DFT results

CrMoS4 (P-6m2), +1.2% biaxial strain parallel to (0001) / r²SCAN+rVV10 / E_strained − E_unstrained: 4.203 meV atom⁻¹ / mean biaxial stress (tension positive): 3.208 GPa
FeGaO3 (R-3), ε_[1-100] = -4.5%, uniaxial / PET-OMat-S (machine-learned potential) / atomic volume: 10.1 Å³/atom
monoclinic BaBiO3 (C2/m) / DFT-PBEsol / formation energy: -1.91 eV per atom
InGaSe2 (P-6m2) / MACE-MPA-0+D3(BJ) (machine-learned potential) / bulk modulus B_0: 32 GPa
CSi2 (P-3m1), ε_[11-20] = +1.5%, uniaxial / GFN1-xTB (tight binding) / atomic volume: 14.6 Å³/atom
CSi3 (P21/m) / DFT-r2SCAN / atomic volume: 15.1 Å³/atom
AlGa2P3 (P3m1) / GFN1-xTB (tight binding) / bulk modulus B_0: 69 GPa
Co4NbTi (F-43m), +0.75% biaxial strain parallel to (001) / DFT (LDA) / density of electronic states g(E) within roughly 0.2 eV on either side of the Fermi level: 1.619 states/eV per atom / largest single-site spin moment (m_max): 0.001 Bohr magnetons
VO2(B) (C2/m), -1% uniaxial strain along [100] / DFT-PBEsol / atomic volume: 11.0 Å³/atom [expt.: unstrained VO2 (C2/m): volume = 11.42 Å³/atom (diffraction)]
FeO6Sr2V (P4/mmm), at a pressure of 4 GPa / DFT-PBE / total magnetic moment per atom: 0.30 Bohr magnetons per atom
InSbSe2Te (R3m) / PET-OMat-S+D3(BJ) (machine-learned potential) / polycrystalline shear modulus in the Voigt-Reuss-Hill approximation: 11.26 GPa / E_VRH: 30.75 GPa / c11: 70.09 GPa / c12: 37.72 GPa / c13: 25.98 GPa / c33: 41.85 GPa
inverse Heusler Fe2NiSi / DFT-PBE / density of electronic states g(E) within roughly 0.2 eV on either side of the Fermi level: 0.883 states/eV per atom / Fermi-surface average of v_F: 2.981 10⁵ m/s / spin polarization P close to the Fermi level: -46.71 % / largest single-site spin moment (m_max): 2.564 Bohr magnetons
Cu2MgO4 (I41/a), at a pressure of 6 GPa / GLLB-SC / m_e*: 1.76 m_e
AlCs2GaS4 (C2), +1.2% biaxial strain parallel to (001) / rev-vdW-DF2 / E_strained − E_unstrained: 0.842 meV atom⁻¹ / mean biaxial stress (tension positive): 0.358 GPa
ClHg (I4/mmm) / rev-vdW-DF2 / m_e*: 0.56 m_e
MgCd3Hg3Te7 (R3m), -1% biaxial strain in the (0001) plane / DFT-PBEsol / atomic volume: 33.9 Å³/atom
omeiite (As2Os) / MACE-MPA-0 (machine-learned potential) / lowest optical-branch frequency at the BZ center (negative for an imaginary mode): 116.3 cm⁻¹
Ga2InN2Sb (Imm2), -1% biaxial strain parallel to (001) / DFT-PBEsol / atomic volume: 16.8 Å³/atom
Sr2CuO4 (I4/mmm), +3% uniaxial strain along [001], other dimensions held / vdW-DF (remark: doubtful) / density of electronic states g(E) within roughly 0.2 eV on either side of the Fermi level: 0.642 states/eV per atom
AgCoSn2 (Pmn21) / DFT-PBE / theoretical density: 8.362 g/cm³ / mean NN distance: 2.652 Å / length of lattice vector a: 3.334 Å / length of lattice vector b: 6.884 Å / unit-cell edge length c: 6.996 Å / mean first-shell distance at the Sn site: 2.587 Å
N3Nb2Si (P-3m1), -3.6% biaxial strain parallel to (0001) / PBEsol+SOC / density of electronic states g(E) within roughly 0.4 eV on either side of the Fermi level: 0.291 states/eV per atom
orthorhombic tridymite (O2Si) (C2221) / non-SCC DFTB (tight binding) / atomic volume: 13.9 Å³/atom [expt.: volume = 15.08 Å³/atom (diffraction)]
HfO4Sn (P-4m2) / DFT-HSE06 / computed energy band gap: 3.35 eV
Fe7Ge4 (P-6m2) / DFT-r2SCAN (remark: doubtful) / formation energy: 0.04 eV per atom